Computed values

| Compound | Space group | Case | Theory | Remark | Result | measured |
|---|---|---|---|---|---|---|
| Li2TlAsS4 | I-42m | (100) surface plane, slab thickness = 6.6 Å | PBEsol | - | ionization potential (IP) 6.09 eV | - |
| Co2Al5 | R-3m | - | EAM (force field) | doubtful: it relaxed to a cell whose proportions differ from the given one's by over 8% | volume 15.0 Å3/atom | Co2Al5 (P63/mmc): volume 13.67 Å³/atom (diffraction) |
| Sr5Al5Sn | P-6m2 | neutral B_i defect, supercell size: 44 atoms, reference: pure elements | HSE06 | doubtful: it includes the strain energy of another functional's geometry | ΔEf 1.90 eV | - |
| ordered Rb0.5Na0.5PbAs | P3m1 | (11-20) surface plane, slab thickness = 6.4 Å | AM05 | doubtful: it includes the strain energy of another functional's geometry | surface formation energy 0.33 J/m2 | - |